| crystal | space group | system | experiment | theory | result |
|---|---|---|---|---|---|
| MgNi2F6 | P42/mnm | temperature: 300 | - | Boltzmann equation in the hybrid HSE06 | average phonon linewidth-to-frequency ratio at 300 K from the Boltzmann transport equation with HSE06 1.44 %; HSE06 BTE fraction of phonon thermal conductivity arising from intermode tunneling at 300 K 4.07 % |
| orthorhombic NiMg4La | Pmma | (210) surface plane, spin polarization neglected | - | r2SCAN meta-GGA | surface energy 0.9 J/m² |
| tetragonal ZnSrSbF | P4/nmm | - | - | Boltzmann equation in r²SCAN | wave-like tunneling fraction of the lattice thermal conductivity at 300 K calculated with r2SCAN 5.28 %; lattice thermal conductivity anisotropy ratio κ_max/κ_min at 300 K (BTE, r2SCAN) 2.53; lowest directional κ_L at 300 K (r2SCAN, phonon BTE) 1.25 W/(m·K); r2SCAN average phonon linewidth-to-frequency ratio at 300 K 3.1 %; orientation-averaged phonon thermal conductivity at 300 K from r²SCAN Boltzmann transport calculations 2.52 W/(m·K) |
| Mo2C | P-31m | - | - | r²SCAN, from the optical spectrum | free-carrier plasma energy 4.68 eV |
| Ti3Cu2O | P4132 | (100) surface | - | r2SCAN meta-GGA | work function 3.8 eV |
| cubic ordered Mg0.75Zn0.25Se | P-43m | - | - | Boltzmann equation in r²SCAN+rVV10 | wave-like tunneling fraction of the lattice thermal conductivity at 300 K from the Boltzmann transport equation with r2SCAN 1.02 %; lattice thermal conductivity anisotropy ratio κ_max/κ_min at 300 K (BTE, r2SCAN) 1.00; lowest directional κ_L at 300 K (r2SCAN, phonon BTE) 15.57 W/(m·K); mean ratio of phonon line width to phonon frequency at 300 K (DFT-BTE, r2SCAN) 0.72 %; average κ_lat (r2SCAN+vdW, 300 K) 15.57 W/(m·K) |
| rock-salt tantalum(IV) carbide | - | - | plasma energy = 7.9 eV (fit to optical phase data) | r2SCAN meta-GGA | intraband plasma energy at the r2SCAN level 8.44 eV; line resistivity at 8 nm linewidth and 300 K (square cross-section, r2SCAN) 24.0 μΩ·cm; r2SCAN electron-phonon resistivity at 77 K in the Ziman approximation 3.18 μΩ·cm; Drude momentum relaxation time at T = 300 K calculated with r²SCAN 3.6 fs; temperature coefficient of the phonon-limited resistivity at 300 K in r2SCAN 0.387 % per K; resistivity anisotropy ρ_max/ρ_min (r2SCAN) 1.00 |
| orthorhombic TaTiLaO6 | Pna21 | (310) surface plane | - | r2SCAN meta-GGA | surface energy 1.1 J/m² |